Within r2SCAN, CaMg4Zn [Pmma] is found to have a total magnetic moment per atom of 0.0 μ_B/atom.
Within r2SCAN, β-TaON [P21/c] is found to have a total magnetic moment per atom of 0.0 μ_B/atom.
Cu2S [P4_32_12] was studied in B3LYP, where its total magnetic moment per atom equals 0.0 μ_B/atom.
Within r2SCAN, MnCoGa2 [P4/mmm] is found to have a total magnetic moment per atom of 0.6 μ_B/atom. Experimentally, MnCoGa2 (Fm-3m) has a saturation moment per atom of 0.335 μB (5 K, magnetometry).
Within r2SCAN, MnCoSi2 [P21] is found to have a total magnetic moment per atom of 0.5 μ_B/atom.
Pd5P [C2/m] was studied in r2SCAN, where its total magnetic moment per atom equals 0.0 μ_B/atom.
Within r2SCAN+rVV10, CdP4 [P2_1/c] is found to have a total magnetic moment per atom of 0.0 μ_B/atom.
Within HSE06, MgTi2O2(PO4)2 [P21/c] is found to have a total magnetic moment per atom of 0.0 μ_B/atom.
Within r2SCAN, Co4Ir5 [Immm] is found to have a total magnetic moment per atom of 0.0 μ_B/atom.
Sr2Fe3O3Se2 [Pbam] was studied in r2SCAN, where its total magnetic moment per atom equals 0.0 μ_B/atom.
WO3 [P21/c] was studied in r2SCANh, where its total magnetic moment per atom equals 0.0 μ_B/atom.
Within r2SCAN+rVV10, MgGa2Se2S2 [R-3m] is found to have a total magnetic moment per atom of 0.0 μ_B/atom.